First-principles data

Formula, Symmetry, Theory, Result, observed
monoclinic potassium lutetium tungstate, -, "PBEsol, harmonic, on the crystal relaxed again in that", highest phonon at Γ with LO-TO splitting 924 cm⁻¹, -
gamma′-trinickel aluminide, Pm-3m, LAK, bulk modulus 173 GPa, bulk modulus 174 GPa
α-Ta2C, P-3m1, optB88-vdW, lattice constant a 3.121 Å; lattice constant c 4.952 Å, "a = 3.091 Å (α, hexagonal)"
post-perovskite calcium iridate, -, LAK, bulk modulus 169 GPa, "bulk modulus 181 GPa (single crystal, single-crystal compression to 8 GPa)"